C₂Hf₃Sb (#194), +1.5% biaxial strain in the (0001) plane by r2SCAN -> unit cell dimension a 3.411 Å, lattice parameter c 18.94 Å, volumetric mass density 11.85 g/cm^3, mean NN distance 2.407 Å, min. Hf–1NN distance 2.263 Å, distance from Hf to its farthest first-shell neighbor 2.395 Å
CN₂V₃W (#44), -1.2% biaxial strain in the (010) plane by r2SCAN -> unit cell dimension a 4.052 Å, unit-cell parameter b 4.162 Å, lattice parameter c 8.110 Å, volumetric mass density 9.147 g/cm^3, mean NN distance 2.010 Å, min. N–1NN distance 1.997 Å
HfPRh (#62), +3% biaxial strain in the (001) plane by r2SCAN -> unit cell dimension a 6.645 Å, unit-cell parameter b 3.881 Å, lattice parameter c 7.223 Å, volumetric mass density 11.14 g/cm^3, mean NN distance 2.495 Å, min. Rh–1NN distance 2.406 Å
ZrTi2Se6 (C2/m) by r²SCAN+D3(BJ) -> unit cell dimension a 16.22 Å, unit-cell parameter b 3.631 Å, lattice parameter c 7.565 Å, volumetric mass density 5.130 g/cm^3, mean NN distance 2.565 Å, β (conventional cell) 106.3 degrees
CSi5 (C222) by r2SCAN -> unit cell dimension a 5.061 Å, unit-cell parameter b 15.15 Å, lattice parameter c 5.116 Å, volumetric mass density 2.582 g/cm^3, mean NN distance 2.101 Å, min. Si–1NN distance 1.994 Å
HfNiSi₃ (#10), -0.8% biaxial strain in the (100) plane by r2SCAN -> unit cell dimension a 3.895 Å, unit-cell parameter b 3.737 Å, lattice parameter c 10.17 Å, volumetric mass density 7.344 g/cm^3, mean NN distance 2.303 Å, min. Ni–1NN distance 2.135 Å
Ti4MoSi3 (Cmmm), at 2 GPa by r2SCAN -> unit cell dimension a 5.622 Å, unit-cell parameter b 11.59 Å, lattice parameter c 3.583 Å, volumetric mass density 5.285 g/cm^3, mean NN distance 2.658 Å
Ge3S4Te2 (P3m1), -0.5% biaxial strain in the (0001) plane by r²SCAN+D3(BJ) -> unit cell dimension a 3.438 Å, lattice parameter c 19.38 Å, volumetric mass density 5.034 g/cm^3, mean NN distance 2.529 Å, min. S–1NN distance 2.386 Å, distance from S to its farthest first-shell neighbor 2.419 Å
KLi₄Rb₃Te₄ (#107) by HSE06 -> unit cell dimension a 6.953 Å, lattice parameter c 15.82 Å, volumetric mass density 3.619 g/cm^3, mean NN distance 3.115 Å, min. Rb–1NN distance 3.626 Å, distance from Rb to its farthest first-shell neighbor 3.780 Å
As₃HfLaSn (#11) by PBEsol -> unit cell dimension a 7.870 Å, unit-cell parameter b 4.001 Å, lattice parameter c 9.038 Å, volumetric mass density 7.979 g/cm^3, mean NN distance 2.724 Å, β (conventional cell) 104.9 degrees
UAl3 (Pm-3m) by PBEsol (remark: not the ground state) -> unit cell dimension a 4.218 Å, volumetric mass density 7.057 g/cm^3, mean NN distance 2.983 Å, min. U–1NN distance 2.983 Å, distance from U to its farthest first-shell neighbor 2.983 Å; vs measured: a = 4.265 Å (AuCu3 type, 298 K, vapor-phase reaction product), density = 6.8 g/cm³ (AuCu3 type, X-ray density)
BaPt₄Sr₃Te₄ (#12), +1% uniaxial strain along [010] by r2SCAN -> unit cell dimension a 19.37 Å, unit-cell parameter b 4.668 Å, lattice parameter c 7.953 Å, volumetric mass density 8.563 g/cm^3, mean NN distance 2.911 Å, min. Ba–1NN distance 3.465 Å
AlGaNb₂Zr₂ (#129) by r2SCAN -> unit cell dimension a 3.877 Å, lattice parameter c 15.31 Å, volumetric mass density 6.712 g/cm^3, mean NN distance 2.793 Å
CdZn2STe2 (C222), -2% biaxial strain in the (001) plane by HSE06 -> unit cell dimension a 4.168 Å, unit-cell parameter b 7.081 Å, lattice parameter c 9.875 Å, volumetric mass density 6.044 g/cm^3, mean NN distance 2.589 Å, min. Zn–1NN distance 2.467 Å
Pt₇Rh₂ (#162) by PBEsol -> unit cell dimension a 4.766 Å, lattice parameter c 6.724 Å, volumetric mass density 19.72 g/cm^3, mean NN distance 2.728 Å
NaPuCO5 (P63/mmc), +3.6% biaxial strain in the (11-20) plane by PBEsol -> unit cell dimension a 5.134 Å, lattice parameter c 9.636 Å, volumetric mass density 5.564 g/cm^3, mean NN distance 1.681 Å, min. Na–1NN distance 2.894 Å, distance from Na to its farthest first-shell neighbor 3.113 Å
RuAsSe (P21), +2% biaxial strain in the (001) plane by HSE06 -> unit cell dimension a 6.181 Å, unit-cell parameter b 6.177 Å, lattice parameter c 6.118 Å, volumetric mass density 7.912 g/cm^3, mean NN distance 2.437 Å, min. Se–1NN distance 2.410 Å; vs measured: unstrained RuAsSe (arsenopyrite type, P21/c): density = 8.11 g/cm³ (298 K, X-ray density)
AgBi₃S₅ (#12), -1.5% biaxial strain in the (100) plane by r2SCAN -> unit cell dimension a 13.73 Å, unit-cell parameter b 3.977 Å, lattice parameter c 16.35 Å, volumetric mass density 6.685 g/cm^3, mean NN distance 2.626 Å, min. S–1NN distance 2.531 Å; vs measured: AgBi3S5 (C2/m): a = 13.305, b = 4.042, c = 16.417 Å (X-ray diffraction, on the paper's own axes); unstrained AgBi3S5 (C2/m): density = 6.72 g/cm³ (calculated from measured unit cell, X-ray density)
Cu2NiSn (P4/mmm), -1.5% uniaxial strain along [110] by r2SCAN -> unit cell dimension a 3.676 Å, lattice parameter c 3.956 Å, volumetric mass density 9.457 g/cm^3, mean NN distance 2.578 Å, min. Ni–1NN distance 2.578 Å, distance from Ni to its farthest first-shell neighbor 2.700 Å
Li₂MgS₄Si (#121) by PBEsol -> unit cell dimension a 5.373 Å, volumetric mass density 2.048 g/cm^3, mean NN distance 2.242 Å
Fe₃Si₄ (#12), no spin by r2SCAN -> unit cell dimension a 10.90 Å, unit-cell parameter b 3.597 Å, lattice parameter c 4.641 Å, volumetric mass density 5.333 g/cm^3, mean NN distance 2.270 Å
C₆Si₅Sn (#146) by r2SCAN -> unit cell dimension a 5.466 Å, lattice parameter c 15.53 Å, volumetric mass density 4.105 g/cm^3, mean NN distance 1.904 Å, min. Si–1NN distance 1.860 Å, distance from Si to its farthest first-shell neighbor 1.969 Å
Cu₃Ga₃Se₈Si (#81) by HSE06 -> unit cell dimension a 5.652 Å, lattice parameter c 10.67 Å, volumetric mass density 5.163 g/cm^3, mean NN distance 2.380 Å
Ni₃Ti (#59), at 10 GPa by r2SCAN -> unit cell dimension a 4.015 Å, unit-cell parameter b 4.982 Å, lattice parameter c 4.396 Å, volumetric mass density 8.457 g/cm^3, mean NN distance 2.459 Å, min. Ti–1NN distance 2.494 Å